At the DFT (PBEsol) level, OsSrCs2O6 (Fm-3m) shows a lowest zone-centre optic mode frequency (negative when imaginary) of 82.09 cm^-1 and a signed birefringence (nε − nω) of 0.000.
At the PET-OMAD-S (machine-learned potential) level, Ta2O5 (Cmmm) (-1% biaxial strain in the (001) plane) shows an elastic strain energy of 5.090 meV atom⁻¹ and a direction-averaged in-plane stress σip (positive for tension) of -6.068 GPa.
According to TPSS, zinc-blende MnTe (on the lattice of MgTe) has a computed E_gap of 0.4 eV. In the lab, MnTe (zincblende, F-43m) shows a band gap of 3.2 eV (film, metastable, MBE-grown).
At the r2SCAN meta-GGA level, AlPd2Hf (P63/mmc) shows a phonon-limited basal-plane resistivity at 300 K of 18.50 uOhm cm, a c-axis ρe-ph at 300 K of 39.04 uOhm cm, an electron-phonon coupling constant λ of 0.441 and a conduction-electron mean free path at 300 K of 6.396 nm. In the lab, AlPd2Hf (Fm-3m) shows an electron–phonon coupling constant of 0.68 (polycrystal, by McMillan's formula, inverted McMillan formula from Tc and the Debye temperature).
According to HSE06 hybrid DFT, MgCu4S3Te2 (R3m) has a V/N of 21 Å3/atom.
According to DFT (PBEsol), AlScBeSe4 (I-4) (remark: without LO-TO splitting) has an ω_max(Γ) of 473 cm^-1.
According to r2SCAN meta-GGA, Hf2PbSrO6 (Imm2) (+2% uniaxial strain along [001]) has a unit-cell parameter a of 5.770 Å, a unit cell dimension b of 8.106 Å, a cell length c of 5.956 Å, a calculated density of 8.915 g/cm3, an average nearest-neighbour interatomic distance of 2.168 Å and a shortest Pb nearest-neighbour distance of 2.566 Å.
At the optB88-vdW level, GaAgSe2 (R-3m) shows a V/N of 25 Å3/atom. Experiment gives GaAgSe2 (I-42d) a volume of 24.42 Å³/atom (diffraction).
At the r2SCAN meta-GGA level, NbSiSb (P4/nmm) shows a phonon-limited basal-plane resistivity at 300 K of 17.70 uOhm cm, a c-axis ρe-ph at 300 K of 23.15 uOhm cm, an electron-phonon coupling constant λ of 0.096 and a conduction-electron mean free path at 300 K of 24.30 nm.
According to LAK, CaLaPTe (R3m) (remark: doubtful: it includes the strain energy of another functional's geometry) has a heat of formation of -1.7 eV/atom.
According to vdW-DF-cx, MgGeSe2 (P-3m1) has a me* of 0.15 m_e.
At the DFT (PBEsol) level, ordered Cs1.5Rb0.5N3Br (P4) (on the lattice of Cs3RbN6I2) (remark: without LO-TO splitting) shows an ω_max(Γ) of 2084 cm^-1.
At the DFT (PBEsol) level, AgRhMg4 (P4/mmm) (at 3 GPa) (remark: without LO-TO splitting) shows an ω_max(Γ) of 353 cm^-1.
According to SevenNet-0 (machine-learned potential), SnAu2MgBa (I-4m2) has an isotropic shear modulus μ (Hill approximation) of 12.97 GPa, a VRH-averaged elastic modulus E of 35.86 GPa, a second-order elastic constant C11 of 67.25 GPa, a second-order elastic constant C12 of 37.71 GPa, a second-order elastic constant C13 of 45.55 GPa and a second-order elastic constant C33 of 66.63 GPa.
According to SevenNet-0 (machine-learned potential), LaY3O6 (R3) has a V/N of 16 Å3/atom.
At the DFT (PBEsol) level, ScSrNaF6 (P312) shows a lowest zone-centre optic mode frequency (negative when imaginary) of 72.47 cm^-1, a mean electronic dielectric constant ε∞ of 2.141, a long-wavelength refractive index n∞ averaged over polarisation directions of 1.463 and a signed birefringence (nε − nω) of -0.009.
At the PET-OMat-S (machine-learned potential) level, InPdRhY (F-43m) shows a second-order elastic constant C11 of 110.7 GPa, a second-order elastic constant C12 of 111.5 GPa and a second-order elastic constant C44 of 41.53 GPa.
According to vdW-DF3-opt1, BiSCl (P3m1) has a V/N of 27 Å3/atom. In the lab, BiSCl (Pnma) shows a volume of 25.33 Å³/atom (diffraction).
According to BEEF-vdW, SrMgHfPt2 (I-4m2) has a density of electronic states g(E) within roughly 0.2 eV on either side of the Fermi level of 0.610 states/eV per atom.
At the Stillinger-Weber (force field) level, 4H-ZnS (P63mc) (-0.8% uniaxial strain along [0001]) shows an elastic strain energy of 0.253 meV atom⁻¹ and a uniaxial stress σ (positive in tension) of -0.528 GPa.
At the v2-sregTM level, ordered Zr0.5Hf0.5N (Pmmn) shows a density of electronic states g(E) within roughly 0.2 eV on either side of the Fermi level of 0.307 states/eV per atom.
At the WC level, ordered CuGa0.5Al0.5Te2 (I-4) shows a computed E_gap of 0.8 eV. As measured, CuGa0.5Al0.5Te2 (alloy, I-42d) has a band gap of 1.45 eV (nanostructure).
According to PET-MAD-S 1.6 (machine-learned potential), InPdLaSr (F-43m) has a V/N of 28 Å3/atom.
At the RPA@r2SCAN level, As2S2Se (R-3m) shows a heat of formation of -0.1 eV/atom.